- Al<sub>5</sub>Cu<sub>2</sub>Ru<sub>3</sub> (P2/m): r2SCAN meta-GGA calculated band-gap energy 0.00 eV
- A15 AuV<sub>3</sub> (Pm-3n), -2% uniaxial strain along [110]: DFT (PBEsol) calculated band-gap energy 0.00 eV [lab value: unstrained AuV3 (A15, Pm-3n): band gap = 0 eV (a metal, no gap)]
- fcc Fe (Fm-3m): r2SCAN+SOC magnetic moment per atom 2.83 μB/atom [lab value: Fe (fcc, Fm-3m): saturation moment per atom = 2.5 μB (film, metastable fcc, epitaxial, high-spin, lattice constant 3.65 A)]
- dimanganese boride (I4/mcm), -1.5% biaxial strain in the (001) plane: vdW-DF2 calculated band-gap energy 0.00 eV [lab value: unstrained Mn2B (phase not stated): band gap = 0 eV (a metal, no gap)]
- CuAu<sub>2</sub>Ta (P4/mmm): PET-OMat-S (machine-learned potential) lowest ω<sub>opt</sub>(Γ) (< 0 if imaginary) 75.98 cm⁻¹
- Zr4TaN4 (I4/m), +3% biaxial strain in the (001) plane: vdW-DF-cx average DOS within approximately ±0.2 eV of the Fermi level 0.408 states/eV per atom
- strontium aluminum niobate (Fm-3m), +0.75% biaxial strain in the (111) plane: BEEF-vdW (remark: doubtful: the result may have an error that comes from the set-up or the analysis) m<sub>e</sub>* 0.99 m_e
- Pd<sub>4</sub>RhSc<sub>5</sub> (P4/mmm), -2% biaxial strain in the (100) plane: DFT (PBEsol) volume per atom 16.9 Å^3/atom
- RuFeCa<sub>3</sub>O<sub>8</sub> (R3m): TM maximum local spin moment 0.952 μ_B
- Rh<sub>2</sub>Mn<sub>2</sub>Ba<sub>2</sub>As<sub>3</sub>P (C2), at 1.5 GPa: PET-MAD-S 1.6 (machine-learned potential) volume per atom 20.2 Å^3/atom
- Nb<sub>3</sub>TiC<sub>2</sub>Sn<sub>2</sub> (P3m1): HSE06 hybrid DFT volume per atom 15.5 Å^3/atom
- yttrium trichloride (Pmmn): r2SCAN meta-GGA m<sub>e</sub>* 0.99 m_e
- Bi<sub>4</sub>AgPd<sub>3</sub>Sr<sub>2</sub> (P-4m2): DFT (PBEsol) formation energy -0.54 eV per atom
- NiCoTi<sub>2</sub>Si<sub>2</sub> (R3m), +3% biaxial strain in the (0001) plane: optB88-vdW (remark: doubtful: the average over energy may be far from the value at the Fermi level itself, and can even change the other way) average DOS within approximately ±0.2 eV of the Fermi level 0.796 states/eV per atom
- ZrO2 (P42/nmc), +2.25% shear strain between [100] and [001]: DFT (PBEsol) (remark: doubtful) directionally averaged hole effective mass (harmonic mean) 1.545 m_e
- titanium(II) selenide (P-6m2): HSE12s calculated band-gap energy 0.00 eV
- Ni<sub>5</sub>Co<sub>4</sub>FeMn<sub>2</sub> (Pmm2), +3% biaxial strain in the (001) plane: MEAM (force field) strain energy per atom 13.88 meV/atom, average in-plane stress (σ<sub>xx</sub> + σ<sub>yy</sub>)/2 (tensile > 0) 6.263 GPa
- ScIn3AlN5 (Imm2), +1% biaxial strain in the (001) plane: r2SCAN+SOC calculated direct gap E<sub>g</sub>,dir 0.942 eV
- PtTa<sub>2</sub> (I4/mcm): SOGGA average DOS within approximately ±0.2 eV of the Fermi level 0.682 states/eV per atom
- C15 W<sub>2</sub>Hf (Fd-3m): DFT (PBEsol) volume per atom 17.9 Å^3/atom [lab value: volume = 18.28 Å³/atom (diffraction)]
- Mo2Co5Rh (Amm2), +3% biaxial strain in the (010) plane: r2SCAN-L magnetic moment per atom 0.37 μB/atom
- ZnAgTe<sub>2</sub> (I-42d), +1.5% uniaxial strain along [110]: DFT (PBEsol) volume per atom 28.9 Å^3/atom
- Ir<sub>2</sub>ZrTiY (I-4m2): r2SCAN meta-GGA ρ 9.836 g cm⁻³, average nearest-neighbour interatomic distance 2.728 Å, cell parameter a 4.362 Å, c-axis length 10.87 Å, mean Zr-site bond distance (CN = 4) 2.619 Å
- Ga<sub>3</sub>Ba<sub>3</sub>Si<sub>2</sub>SbO<sub>14</sub> (P321): r2SCAN meta-GGA median optical transition energy E<sub>med</sub> 11.16 eV
- Al<sub>2</sub>SSe<sub>2</sub> (I4<sub>1</sub>md), at 2 GPa: DFT (PBEsol) calculated band-gap energy 2.25 eV
- PbFe<sub>5</sub> (P4/mmm), no spin: r2SCAN meta-GGA average DOS within approximately ±0.4 eV of the Fermi level 2.194 states/eV per atom, total energy with respect to the ferromagnetically initialised solution 1094 meV per Fe atom
- Ni<sub>2</sub>PtMnN (P4/mmm), spins up-up-down: r2SCAN meta-GGA (remark: doubtful) energy difference ΔE with respect to the FM-initialised solution 1.394 meV per Mn atom
- IrGe (Pnma), at 6 GPa: r2SCAN meta-GGA longest center-to-vertex distance in the Ge coordination polyhedron 2.567 Å, volumetric strain -3.268 %
- VMoZrN<sub>3</sub> (Imm2): PET-OMat-S (machine-learned potential) lowest ω<sub>opt</sub>(Γ) (< 0 if imaginary) -298.0 cm⁻¹
- Ga<sub>2</sub>NiCo<sub>2</sub>RhFe<sub>2</sub> (P-4m2): DFT (PBEsol) volume per atom 11.8 Å^3/atom
- Cu<sub>5</sub>La (F-43m), on the lattice of LaAg5: r2SCAN meta-GGA average nearest-neighbour interatomic distance 2.838 Å, average distance from the Cu site to its first coordination shell 2.992 Å
- Zn<sub>2</sub>BeNiS<sub>4</sub> (I-42m): PET-OMat-S (machine-learned potential) formation energy -0.65 eV per atom